Benchmark for Ti5FeSb2 (I4/mcm)

Volume
- calculated, r2SCAN: 17.38 Å³/atom
- measured: 17.76 Å³/atom (diffraction)